| compound | symmetry | case | theory | remark | result | measured |
|---|---|---|---|---|---|---|
| wurtzite AlN | P6_3mc | -2.4% (0001) biaxial strain | DFT (LDA) | without LO-TO splitting | top optical phonon 755 cm⁻¹ | AlN (F-43m): highest zone-centre phonon = 646 cm⁻¹ (film, infrared spectroscopic ellipsometry) |
| ZrWSSe3 | P3m1 | - | rSCAN | doubtful | density of states within about 0.2 eV of the Fermi level 0.143 states/eV per atom | - |
| SiSn | P63mc | -1% uniaxial strain along [1-100] | PET-MAD-S 1.6 (machine-learned potential) | without LO-TO splitting | top optical phonon 341 cm⁻¹ | - |
| Cu3Au-type La3In | Pm-3m | - | PBE+D3(BJ) | - | Poisson's ratio (Hill average) 0.284; longitudinal speed of sound in a polycrystal 3.133 km/s; transverse speed of sound in a polycrystal 1.722 km/s; elastic Debye temperature 181.9 K | - |
| TlSrWNbO6 | F-43m | - | SevenNet-l3i5 (machine-learned potential) | - | elastic constant C11 97.81 GPa; elastic constant C12 177.2 GPa; elastic constant C44 43.13 GPa | - |
| TaVO5 | P2/m | +2% (001) biaxial strain | PET-MAD-S 1.6 (machine-learned potential) | doubtful: it relaxed to a cell whose proportions differ from the given one's by over 8% | volume 16 Å³ per atom | unstrained TaVO5 (Pnma): volume = 16.19 Å³/atom (diffraction) |
| Cd2PI | P3m1 | -2.4% biaxial strain parallel to (0001), zero out-of-plane strain | rSCAN | - | calculated band gap 0.2 eV | - |
| ScAl2As3 | P-6m2 | - | DFT-r2SCAN | - | density of states within about 0.2 eV of the Fermi level 0.170 states/eV per atom | - |
| ZrTiSi4 | F222 | +3% uniaxial strain along [001] | DFT-PBEsol | - | volume 15 Å³ per atom | - |
| TiMoN2 | P6_3/mmc | -2% (0001) biaxial strain | PET-OMAD-S (machine-learned potential) | - | energy relative to the unstrained cell 16.20 meV/atom; mean in-plane stress, positive in tension -14.20 GPa | - |
| mitrofanovite Pt3Te4 | - | +2% (0001) biaxial strain | PBE+D3(BJ) | - | lattice constant a 4.082 Å; lattice constant c 34.03 Å; density 11.11 g/cm³; mean distance to the nearest neighbour 2.667 Å; shortest distance from Pt to its first shell of neighbours 2.635 Å; longest distance from Pt to its first shell of neighbours 2.743 Å | unstrained Pt3Te4 (R-3m): a = 3.987, c = 35.361 Å (powder X-ray diffraction) |
| VReS2Te2 | P-6m2 | +1.5% biaxial strain in the (0001) plane | PBE+D3(BJ) | - | volume 19 Å³ per atom | - |
| ordered SrZr0.5Ti0.5O3 | I4/m | -0.75% (001) biaxial strain | DFT-PBE | - | volume 13 Å³ per atom | - |
| HfZr3S2Se6 | Pm | - | SevenNet-0+D3(BJ) (machine-learned potential) | - | shear modulus (Hill average) 18.94 GPa; Young's modulus (Hill average) 47.80 GPa | - |
| austenitic Ni2MnGa | - | +3% (111) biaxial strain | DFT-PBEsol | - | density of states within about 0.2 eV of the Fermi level 0.696 states/eV per atom; mean Fermi velocity 4.185 10⁵ m/s; spin polarisation near the Fermi level -32.28 %; largest spin moment on one atom 3.256 μB; energy relative to the unstrained cell 23.92 meV/atom; mean in-plane stress, positive in tension 10.35 GPa | Ni2MnGa (Fm-3m): ordered moment = 2.27 μB (for Mn, 230 K, Mn on Mn site) |
| Li8HfO6 | R-3 | - | DFT (LDA) | - | calculated smallest direct gap 5.474 eV | - |
| SbNbF8 | C2/m | - | PBE+D3(BJ) | - | density of states within about 0.2 eV of the Fermi level 0.256 states/eV per atom | - |
| ZrCrSb2 | P-3m1 | - | SevenNet-l3i5 (machine-learned potential) | not the ground state | lowest optical phonon at the zone centre (negative if imaginary) 111.1 cm⁻¹ | - |
| BaFe2P2 | I4/mmm | - | revPBE | - | density of states within about 0.2 eV of the Fermi level 0.547 states/eV per atom | - |
| Na2MoO4 | Fd-3m | - | DFT-r2SCAN | - | lattice constant a 9.067 Å; density 3.670 g/cm³; mean distance to the nearest neighbour 1.947 Å; shortest distance from Mo to its first shell of neighbours 1.773 Å; longest distance from Mo to its first shell of neighbours 1.773 Å | a = 9.108 Å (298 K), density = 3.6 g/cm³ (cubic, H1_1 type) |
| CO2-V | - | - | PBE+D3(BJ) | - | volume 8 Å³ per atom | CO2 (Pa-3): volume = 14.82 Å³/atom (150 K, diffraction) |
| MnWO4 | P2/c | +3% biaxial strain in the (100) plane | DFT-PBEsol | - | volume 12 Å³ per atom | unstrained MnWO4 (P2/c): volume = 11.53 Å³/atom (diffraction) |
| CuAu-type In0.5Ga0.5P | - | - | GW (G₀W₀@PBE) | - | calculated band gap 1.6 eV | In0.5Ga0.5P (phase not stated): band gap = 1.83 eV (p-type layer in tandem cell) |
| HfMoN | Pmn2_1 | with the lattice vectors of HfTiN | DFT-PBE | - | density of states at the Fermi level 0.544 states/eV per atom | - |